Simulation summary

C4H4GaI3N2 [P-1, #2] | HSE12s+SOC | theoretical lowest direct band-gap energy E_dir: 3.198 eV
Nb2Mo5 [R-3m, #166] | DFT (r2SCAN) | crystal density: 9.705 g/cm^3 | average distance from each atom to its closest neighbor: 2.726 Å | unit cell dimension a: 4.510 Å | c: 19.40 Å | Nb-site bond length averaged over the 14 nearest neighbours: 2.954 Å
Cs2U2O7 [C2/m] | hybrid DFT (HSE06) | theoretical band gap E_g: 3.54 eV
MgMnSi [P4/nmm], +2.4% uniaxial strain along [001] | DFT (r2SCAN) | density of states N(E) averaged over approximately E_F ± 0.2 eV: 0.513 states/eV per atom | spin polarization near E_F: -24.92 % | largest single-site spin moment (m_max): 2.650 μ_B
ScNi2Si3 [I4/mmm, #139], uniaxially strained by +3% along [100] | N12 | density of states N(E) averaged over approximately E_F ± 0.4 eV: 0.495 states/eV per atom | strain energy per atom: 6.802 meV per atom | uniaxial stress (tension positive): 5.359 GPa
Al6Te2Se3S [P3m1], +2% biaxial strain in the (0001) plane | r2SCAN+D3(BJ) | hole effective mass (harmonic mean over directions): 0.489 m₀ | strain energy per atom: 7.126 meV per atom | average in-plane stress (tensile positive): 2.131 GPa
MgZn3SSe3 [P3m1] | SG4 | theoretical band gap E_g: 1.58 eV
Ba2MgRhO6 [Fm-3m, #225] | DFT (PBEsol) (remark: not the ground state) | density of states N(E) averaged over approximately E_F ± 0.2 eV: 0.489 states/eV per atom | spin polarization near E_F: 35.77 % | largest single-site spin moment (m_max): 1.107 μ_B
C18H8N4S2 [C2/m, #12], at a pressure of 1 GPa | r2SCAN+D3(BJ) | theoretical band gap E_g: 0.58 eV
MoNi4 [I4/m], -1% biaxial strain in the (110) plane | DFT (r2SCAN) | theoretical band gap E_g: 0.00 eV [experiment: unstrained MoNi4 (I4/m): band gap 0 eV (metallic, no gap)]
Na4CdZnSn2 [C2/m] | MACE-MPA-0 (machine-learned potential) (remark: without LO-TO splitting) | top zone-centre optical mode: 204 cm^-1
AsF3 [Ama2, #40] | MACE-MPA-0+D3(BJ) (machine-learned potential) (remark: doubtful: it relaxed to a cell whose proportions differ from the given one's by over 8%) | cell volume per atom: 18.1 Å3/atom